Simulation summary

compound & space group & system & method & remark & result & lab value \\
\hline
In2TeS & Ima2 & -1.2% biaxial strain in the (001) plane & HSE06 & - & computed energy gap 0.31 eV & - \\
Mg4CdZnS6 & P2/m & at 8 GPa & PBEsol & - & computed energy gap 1.47 eV & - \\
Ni12AlSi3 & P4/mmm & - & TM & - & computed energy gap 0.00 eV & - \\
CH7N7O4 & Pc & +1.2% biaxial strain in the (001) plane & rVV10 & - & volume 9.1 A^3/atom & unstrained CH7N7O4 (Pc): volume = 9.59 Å³/atom (293 K, diffraction) \\
In4Se5S3 & Cm & Cm order with 40% unlike pairs & r²SCAN & - & computed energy gap 0.61 eV & - \\
Y2NBi & P4/nmm & +6.75% shear strain between [100] and [001] & rMS-RPBEl & - & computed energy gap 0.00 eV & - \\
La3LuNi4Sn2 & Amm2 & - & SOGGA & - & density of electronic states g(E) within roughly 0.2 eV on either side of the Fermi level 0.699 states/eV per atom & - \\
Cu2CdGeSe3Te & Cm & - & PET-MAD-S 1.6 (machine-learned potential) & without LO-TO splitting & ω_max(Γ) 243 cm^-1 & - \\
CoNi2Ge4 & C2/m & - & MACE-MPA-0 (machine-learned potential) & - & formation energy -0.18 eV/atom & - \\
K2SrPbI6 & Fm-3m & - & PET-OMAD-S (machine-learned potential) & - & formation energy -1.32 eV/atom & - \\
Ge6SiC & P3m1 & - & HSE06 & - & computed energy gap 0.00 eV & - \\
KIBr6 & P-1 & - & WC & - & computed minimum direct energy gap 1.847 eV & - \\
C2H6O2 & P212121 & - & MACE-MPA-0+D3(BJ) (machine-learned potential) & - & volume 8.6 A^3/atom & - \\
Sn2Si5C & P3m1 & - & MACE-MPA-0 (machine-learned potential) & - & B0 65 GPa & - \\
Ti3MoSi4 & Pmmm & +1.5% biaxial strain in the (001) plane & PBEsol & - & density of electronic states g(E) within roughly 0.2 eV on either side of the Fermi level 0.619 states/eV per atom; total energy per atom referenced to zero strain 3.248 meV/atom; mean in-plane stress (negative in compression) 2.524 GPa & - \\
Mg5NiIn & P4/mmm & +1.5% biaxial strain in the (001) plane & r²SCAN & doubtful & total energy per atom referenced to zero strain 1.902 meV/atom & - \\
Ni2SSe & P-4m2 & - & r²SCAN & - & cell parameter a 3.385 Å; lattice parameter c 5.933 Å; mass per unit volume 5.580 g cm⁻³; ⟨dNN⟩ 2.226 Å & - \\
Zr5O8 & R-3m & - & MACE-MPA-0 (machine-learned potential) & doubtful: it relaxed to a cell whose proportions differ from the given one's by over 8% & wavenumber of the lowest-lying optical phonon at the Brillouin zone centre (negative if imaginary) -38.41 cm^-1 & - \\
Ti2VAu & Ama2 & - & HSE06 & - & formation energy -0.26 eV/atom & - \\
C2H3AgClN & P21/m & at 4.5 GPa & SevenNet-l3i5+D3(BJ) (machine-learned potential) & - & volume 10.9 A^3/atom & - \\
FeCo4Cu3 & Pmmm & - & r2SCAN-L & doubtful: it includes the strain energy of another functional's geometry & formation energy 0.12 eV/atom & - \\
Rb3TaSe4 & I-43m & - & SCAN & - & average electron effective mass 0.90 m_e & - \\
CdHgSeTe & Pmm2 & +2% biaxial strain in the (010) plane & PBEsol & - & volume 32.1 A^3/atom & - \\
Ga3B5N5P3 & P3m1 & - & r2SCAN+D3(BJ) & - & mass per unit volume 4.051 g cm⁻³; ⟨dNN⟩ 1.868 Å; cell parameter a 2.767 Å; lattice parameter c 26.33 Å; Ga-site bond distance averaged over the first neighbor shell 2.380 Å & - \\